First-principles data

Formula & Symmetry & System & Method & Volume [Å^3/atom] & measured \\
\hline
AlB2-type CaSi2 & P6/mmm & at 10 GPa & HSE & 17.8 & CaSi2 (P-3m1) at ambient pressure: volume 22.25 Å³/atom (diffraction) \\